Within DFT (PBEsol), Ti2Mo3WC3 in P3m1, #156 is found to have a mass density of 9.063 g cm⁻³, an avg. NN distance rNN of 2.101 angstrom, a unit cell dimension a of 3.011 angstrom, a c of 14.09 angstrom and a mean Mo-site bond distance (CN = 3) of 2.099 angstrom.
Ag2PbBr4 in C2/m, #12 (+1.5% (010) biaxial strain) was studied in DFT (PBEsol), where its cell volume per atom equals 31.6 Å^3/atom.
Ag3GeS4 in I-42m was studied in rev-vdW-DF2, where its enthalpy of formation equals -0.24 eV per atom.
Cs3Br2I in P-3m1 was studied in DFT (r2SCAN), where its cell volume per atom equals 52.2 Å^3/atom.
Within hybrid DFT (HSE06), MgZn3Se2Te2 in P3m1, #156 (external pressure of 2 GPa) is found to have a unit cell dimension a of 4.168 angstrom, a c of 13.87 angstrom, a mass density of 5.042 g cm⁻³, an avg. NN distance rNN of 2.525 angstrom, a distance from magnesium to the closest atom in its first coordination shell of 2.676 angstrom and a longest Mg bond length in the first coordination shell of 2.751 angstrom.
Within DFT (PBEsol), Cs2GeF2Cl4 in I4/mmm, #139 (external pressure of 2 GPa) is found to have a cell volume per atom of 24.4 Å^3/atom.
Within rev-vdW-DF2, Pt6Al2B in Fm-3m, #225 is found to have a density of electronic states g(E) within roughly 0.2 eV on either side of the Fermi level of 0.474 states/eV per atom.
Within LAK, HgSiN2 in I-42d, #122 (at the lattice parameters of CdSiN2) is found to have a computed energy band gap of 1.26 eV.
Within DFT (r2SCAN), FeO in Cmcm, #63 is found to have a cell volume per atom of 11.2 Å^3/atom. Experimentally, FeO (R-3m) has a volume of 10.04 Å³/atom (12 K, diffraction).
ScCoMnGe2 in F222, #22 was studied in DFT (r2SCAN), where its net magnetic moment μ equals 0.79 Bohr magnetons per atom.
Sn3Ge8Si in P3m1, #156 was studied in optB88-vdW, where its K0 equals 49 GPa.
Within HSEsol, MoNb5N6 in P-62m, #189 is found to have a computed energy band gap of 0.00 eV.
Sn3As2Se3S3 in P1, #1 was studied in PET-OMat-S (machine-learned potential), where its shear sound speed (polycrystalline) equals 1.634 km s⁻¹ and its θD from elastic constants equals 180.5 K.
Within DFT (r2SCAN), ordered Mg0.5Zn0.5Te in I-42d, #122 is found to have a computed direct gap Eg,dir of 2.417 eV.
Within vdW-DF3-opt1, Pd5CdSe in P4/mmm, #123 (at the lattice parameters of Pd5InSe) is found to have a density of electronic states g(E) within roughly 0.2 eV on either side of the Fermi level of 0.302 states/eV per atom.
Within DFT (r2SCAN), andalusite (Al2SiO5) is found to have a cell volume per atom of 10.7 Å^3/atom. Measurements on it find a volume of 10.71 Å³/atom (295 K, diffraction).
Within LAK, ScGaAl2N4 in R3m, #160 (+1.5% (0001) biaxial strain) is found to have a computed energy band gap of 3.41 eV.
D022 TaNi3 (under biaxial strain of -3.6% in the (001) plane, other dimensions fixed) was studied in hybrid DFT (HSE06), where its density of electronic states g(E) within roughly 0.2 eV on either side of the Fermi level equals 0.233 states/eV per atom, its average Fermi velocity equals 6.724 10⁵ m/s, its strain energy Es equals 59.18 meV per atom and its direction-averaged in-plane stress σip (positive for tension) equals -24.08 GPa.
Mg5ZnS2Te4 in P3m1 (+2.4% biaxial strain in the (0001) plane) was studied in hybrid DFT (HSE06), where its computed direct gap Eg,dir equals 2.546 eV, its strain energy Es equals 8.183 meV per atom and its direction-averaged in-plane stress σip (positive for tension) equals 1.828 GPa.
Within bond-order (force field), sphalerite-type CdSe (-3% (110) biaxial strain) is found to have a lowest optical-branch frequency at the BZ center (negative for an imaginary mode) of 233.8 cm^-1.
Within DFT (r2SCAN), alpha-CuGaO2 is found to have an enthalpy of formation of -1.54 eV per atom.
CsLi2AsBr6 in R-3, #148 was studied in PET-OMat-S (machine-learned potential) (remark: without LO-TO splitting), where its highest Γ-point phonon frequency equals 269 cm^-1.
hexagonal BN (+3.6% axial strain in the [1-100] direction) was studied in hybrid DFT (HSE06), where its computed direct gap Eg,dir equals 5.761 eV. When BN (hexagonal (h-BN), P63/mmc) is measured, the smallest direct gap is 6.4 eV (film, 300 K, photocurrent spectroscopy).
Within DFT (PBEsol), YAg2Al3 in P6/mmm, #191 (remark: without LO-TO splitting) is found to have a highest Γ-point phonon frequency of 431 cm^-1.
Within PET-OMat-S (machine-learned potential), BaSrNi2O6 in Fm-3m is found to have a K0 of 106 GPa.
Zn2Hg2Se3Te in P3m1, #156 was studied in TASK, where its computed energy band gap equals 0.73 eV.
Within DFT (r2SCAN), CsRb2MgBr5 in Immm, #71 (+0.75% (100) biaxial strain) (remark: without LO-TO splitting) is found to have a highest Γ-point phonon frequency of 235 cm^-1.
CaCd3O4 in Pmmm, #47 was studied in hybrid DFT (HSE06), where its conduction-band effective mass equals 0.21 m0.
Li2CaSi in F-43m, #216 was studied in DFT (PBEsol) (remark: doubtful), where its one-third of the trace of the high-frequency dielectric tensor equals 15.00 and its zero-frequency electronic refractive index (directional average) equals 3.873.
Within DFT (PBEsol), CaLiP in P63/mmc, #194 is found to have a lowest optical-branch frequency at the BZ center (negative for an imaginary mode) of 91.87 cm^-1.
CaZn3Te4 in Pm, #6 was studied in WC, where its computed direct gap Eg,dir equals 0.919 eV.
Within DFT (PBEsol), ordered W0.375Mo0.625 in P-4m2, #115 is found to have an elastic stiffness constant C44 of 126.6 GPa, a ν (Hill average) of 0.295, a longitudinal wave velocity of the polycrystalline aggregate of 5.934 km s⁻¹, a shear sound speed (polycrystalline) of 3.200 km s⁻¹ and a θD from elastic constants of 426.9 K.